DFT results

| Compound | Symmetry | System | Method | Calculated smallest direct gap [eV] | measured |
|---|---|---|---|---|---|
| lead(II) bromide (PbBr2) | No. 166 | free-standing 2D crystal, 2L | hybrid DFT (HSE06) | 3.637 | bulk PbBr2 (Pnma): optical gap 3.93 eV (8 K, two-photon excitation spectroscopy) |
| 3R-molybdenum diselenide | - | free-standing 2D crystal, 1 ML | HSE06@PBE | 2.171 | bulk MoSe2 (P63/mmc): smallest direct gap 1.42 eV (bulk) |
| sodium lanthanum titanate (NaLaTi2O6) | No. 121 | - | DFT (PBE) | 2.053 | - |
| cubic boron arsenide | - | - | DFT (LDA) | 3.314 | smallest direct gap 4.12 eV (298 K, ellipsometry) |
| ordered Sc0.75In0.25N | No. 166 | (11-20) surface plane, 6.4 Å slab | DFT (PBE) | 1.129 | - |
| SrCa2F6 | I4/mmm | - | HSE06@PBE | 9.406 | - |
| K4 P2 Zn1 | No. 166 | - | HSE06@PBE | 1.641 | - |
| cadmium indium selenide (CdIn2Se4) | No. 121 | (101) surface plane, 5.3 Å slab | DFT (PBEsol) | 1.256 | bulk CdIn2Se4 (α, P-42m): smallest direct gap 1.64 eV (optical absorption) |
| ordered BiSbSe0.5Te2.5 | No. 8 | (010) surface plane, 8.6 Å slab | DFT (r2SCAN) | 0.817 | - |
| Ga3As2Sb | Imm2 | - | HSE06@PBE | 0.798 | - |
| akimotoite (magnesium metasilicate) | - | (10-11) surface plane, 15.6 Å slab | HSE06@PBE | 5.162 | bulk MgSiO3 (enstatite, Pbca): band gap 8.8 eV (300 K, normal-incidence specular reflectance) |
| In1 O4 Sc1 Zn1 | No. 160 | (11-20) surface plane, 8.5 Å slab | hybrid DFT (HSE06) | 3.437 | - |
| ordered WS0.5Se1.5 | No. 12 | - | HSE06@PBE | 1.748 | - |
| ordered Mg0.5Zn0.5O | No. 166 | (11-20) surface plane, 7.5 Å slab | HSEsol | 2.324 | Mg0.5Zn0.5O (alloy, P63mc): band gap 4.5 eV (film) |
| tungsten dioxide (WO2) | No. 160 | free-standing 2D crystal, 4L | HSE06@PBE | 2.327 | - |
| rutile titania | - | - | revTPSS | 2.002 | smallest direct gap 3.2 eV (rutile) |